First-principles data

## NaP₃O₈ (C2/m, monoclinic), ε_[001] = -3%, uniaxial
GW (G0W0 from HSE06) results
theoretical lowest direct band-gap energy E_dir: 8.928 eV

## Ir₇Hg (Fm3̄m, cubic)
DFT-PBEsol results
theoretical energy band gap: 0.00 eV

## HfGeO₄ (hafnium germanate) (I4̄m2, tetragonal)
hybrid DFT (HSE06) results
bulk modulus B: 198 GPa
experiment: HfGeO4 (I41/a): bulk modulus = 242 GPa (high-pressure angle-dispersive powder X-ray diffraction)

## Mg₅HgSTe₅ (Pmm2, orthorhombic)
MACE-MPA-0 (machine-learned potential) results
G_VRH: 13.81 GPa
isotropic Young's modulus in the Voigt–Reuss–Hill (VRH) scheme: 36.90 GPa
polycrystalline Poisson's ratio ν (Hill average): 0.336
isotropic aggregate V_P: 3.662 km/s
shear sound speed (polycrystalline): 1.820 km/s
θ_D from elastic constants: 189.7 K

## SrNi₂In₂ (C2/m, monoclinic)
DFT-PBEsol results
lattice parameter along the a axis: 10.58 angstrom
cell length b: 4.077 angstrom
unit-cell edge length c: 4.970 angstrom
volumetric mass density: 6.958 g/cc
average nearest-neighbor distance: 2.612 angstrom
conventional-cell β: 104.6 degrees

## USb₂ (uranium diantimonide) (P4/nmm, tetragonal)
TASK results
remark: not the ground state
DOS near E_F (about ±0.2 eV): 1.222 states/eV per atom
DOS spin polarization near E_F: 77.57 %
largest atomic spin magnetic moment: 2.157 μB
experiment: ordered moment = 1.9 μB (single crystal, for U, elastic neutron scattering)

## Al₅NPAs₃ (Imm2, orthorhombic), lattice parameters set to Ga₅NPAs₃ values
TASK results
m_e*: 0.32 m_e

## ordered Al₂Se₂Te₀.₅S₀.₅ (Pmm2, orthorhombic), +1.5% isotropic strain within the (100) plane
M05-2X results
theoretical energy band gap: 5.55 eV